Calculated properties

Calculations on B2 CoFe [No. 221] with GGA-PBEsol yield a volume of 11.0 Å³/atom. Measurements on it find a volume of 11.66 Å³/atom (diffraction).
With PET-MAD-S 1.6 (machine-learned potential), we obtain for rhombohedral PbSrS3 [No. 160] a volume of 24.8 Å³/atom.
Calculations on rhombohedral CdPbTe2 [No. 166] ((0001)-plane biaxial strain: +1%) with GGA-PBE yield a volume of 32.0 Å³/atom.
With PET-MAD-S 1.6 (machine-learned potential), we obtain for tetragonal LiNaB2O4 [No. 82] (under 3 GPa pressure) a volume of 7.7 Å³/atom.
Calculations on CsCl-type AlPd with MACE-MPA-0 (machine-learned potential) yield a volume of 14.4 Å³/atom.
Calculations on orthorhombic MgSiO3 [No. 44] (Imm2 starting structure) with SevenNet-0 (machine-learned potential) yield a volume of 8.8 Å³/atom. When MgSiO3 (Pbca) is measured, the volume is 10.39 Å³/atom (diffraction).
Calculations on cubic Ni7Sm4Ge6 [No. 229] with GGA-PBE yield a volume of 16.9 Å³/atom.
Calculations on tetragonal SnHfSi2O8 [No. 119] ((001)-plane biaxial strain: -1.2%) with MACE-MPA-0 (machine-learned potential) yield a volume of 10.8 Å³/atom.
Calculations on tetragonal AgAl2Sr [No. 123] with PET-OMat-S (machine-learned potential) yield a volume of 22.3 Å³/atom.
With GGA-PBE, we obtain for orthorhombic MoHfP2 [No. 44] a volume of 16.1 Å³/atom.
Calculations on Zr6NiTe2 [P-62m] (-2.4% biaxial strain in the (10-10) plane) with LDA yield a volume of 19.6 Å³/atom.
Calculations on rock-salt PbSe with LDA yield a volume of 27.4 Å³/atom. Measurements on it find a volume of 28.45 Å³/atom (120 K, diffraction).